DFT results

CaCu2Ge2 in I4/mmm, #139, (001)-oriented surface | r²SCAN | surface energy 1.23 J/m2
LaN5Si3 in P212121, #19 | HSE06 | computed least direct gap 4.80 eV; vs experiment: optical gap 4.5 eV (as the onset of absorption, at an unstated temperature, by diffuse reflectance)
Ag2GeHgS2Se2 in C2, #5, (100)-oriented surface | r²SCAN (remark: may be polar) | surface energy 0.79 J/m2
Al3As2CuTe2 in P-4m2, #115, (001)-oriented surface | r²SCAN | ionization energy 5.61 eV
AlS in P63/mmc, #194 | r2SCAN+rVV10 | shear modulus 21 GPa | Young's modulus 53 GPa
Au2Pd8Te in C2/m, #12 | r²SCAN | density 13.02 g/cm³ | energy above competing phases 6 meV/atom | cohesive energy 3.96 eV/atom | states at Fermi level 0.53 per eV per atom
chalcopyrite GeP2Zn | HSE06 | computed least direct gap 2.04 eV; vs experiment: smallest direct gap 2.37 eV (chalcopyrite, 300 K, A transition, pseudodirect material)
Mg2RhZn3 in R-3m, #166 | r²SCAN | net magnetic moment 0.00 μB/atom
GeSe4Zn2 in I-42m, #121, (101)-oriented surface | r2SCAN+rVV10 | surface energy 0.46 J/m2
stibioclaudetite (AsO3Sb), Ge incorporated on the Sb sublattice (GeSb) | r2SCAN+rVV10, against HSE06's band edges | defect's donor level, below the conduction-band bottom 3.78 eV | defect's acceptor level, above the valence-band top 1.77 eV | defect's deepest level, from the nearer band edge 1.77 eV
ordered HgTe0.8S0.2 in I-4, #82 | r2SCAN+rVV10 | bulk modulus 46 GPa
Ru7W in P-6m2, #187 | r²SCAN | bulk modulus 336 GPa
Ag3AsSe3 in R3c, #161 | r2SCAN+rVV10 | volume 22.9 Å³/atom; vs experiment: volume 23.06 Å³/atom (diffraction)
tellurantimony (Sb2Te3) | r2SCAN+rVV10 | density 6.33 g/cm³ | cohesive energy 2.75 eV/atom; vs experiment: density 6.57 g/cm³, cohesive energy 2.53 eV per atom (heats of formation)
AsBaGePd2 in I4mm, #107 | r²SCAN | density 7.68 g/cm³ | energy above competing phases 68 meV/atom | cohesive energy 4.16 eV/atom | states at Fermi level 0.54 per eV per atom
Ga4SnSb2Se in I-42m | HSE06 | computed band gap 0.66 eV